TiRh4Zn2Si in P4/mmm was studied in r2SCAN, where its permittivity at 633 nm (ε1) equals 13 and its permittivity at 633 nm (ε2) equals 20.
Zr4RhSi in P4/mcc was studied in r2SCAN, where its field gradient Vzz (Si) equals 4.85 ×10²¹ V/m² and its field gradient's asymmetry (Si) equals 0.00.
cubic GaV4Se8 was studied in r2SCAN, where its magnetisation equals 0.22 T and its spin polarisation at Fermi level equals -74 %. In the lab, GaV4Se8 (rhombohedral lacunar spinel, R3m) shows a saturation moment per atom of 0.06462 μB (single crystal, in a saturating field, SQUID magnetometry).
YPd2In in P6_3/mmc was studied in r2SCAN, where its absorption of a small sphere in water (400 to 700 nm) equals 27 μm²/μm³ and its absorption of a small sphere in water (700 to 1350 nm) equals 5.3 μm²/μm³.
MgNi3Zn4 in P4/mmm was studied in r2SCAN, where its wavelength (dip in reflectance) equals 530 nm and its reflectance (dip in reflectance) equals 43 %.
Within r2SCAN, Th5AsS4 in Immm is found to have a reflectance (450 nm) of 24 %, a reflectance (550 nm) of 65 %, a reflectance (633 nm) of 75 % and a reflectance (650 nm) of 76 %.
Within r2SCAN, Ag2GaAl6 in Immm is found to have a nearest neighbours (Ag–Ga) of 2.78 Å and a nearest neighbours (Al–Al) of 2.79 Å.
Within r2SCAN+U+rVV10, Co(O2)F2 in P2/c is found to have a mean electron mass of 15.00 m_e.
Within r2SCAN, Eu3InO6 in Cmc21 is found to have a field gradient Vzz (In) of -13.0 ×10²¹ V/m², a field gradient's asymmetry (In) of 0.39, a quadrupole coupling size (In) of 243 MHz and a highest NQR line (In) of 40.0 MHz.
Na3Y3TeS8 in R-3m was studied in r2SCAN, where its nearest neighbours (Te–S) equals 2.67 Å, its nearest neighbours (Y–S) equals 2.74 Å and its nearest neighbours (Na–S) equals 2.91 Å.
CaYb(CN2)Cl2 in Cm was studied in r2SCAN shifted to the HSE06 gap, where its onset of direct absorption at 1 per μm equals 3.26 eV, its computed onset above band gap equals 0.05 eV, its onset of direct absorption at 10 per μm equals 3.36 eV, its direct absorption at 589 nm equals 0.00 per μm and its efficiency of an ideal solar cell 0.5 μm thick by direct absorption equals 2.5 %.
Within r2SCAN+U, Sr2MnHfO6 in P4/mmm is found to have a net moment of 0.0 μB/atom.
Mn2CoRhAs2 in Pm was studied in r2SCAN, where its electrons per atom (filled shells, As 4s) equals 1.6, its band centre from the Fermi level (filled shells, As 4s) equals -12.72 eV, its electrons per atom (filled shells, As 4p) equals 3.9 and its band centre from the Fermi level (filled shells, As 4p) equals -5.06 eV.
Within r2SCAN, Pd4Zn3In in R-3m is found to have a volume of 15 Å³/atom.
Within r2SCAN+U, beta-sodium manganese pyrophosphate is found to have an energy of formation of -2.5 eV/atom.
Rb4AgZn3F12 in Im-3m was studied in r2SCAN, where its magnetisation equals 0.040 T and its spin polarisation at Fermi level equals -100 %.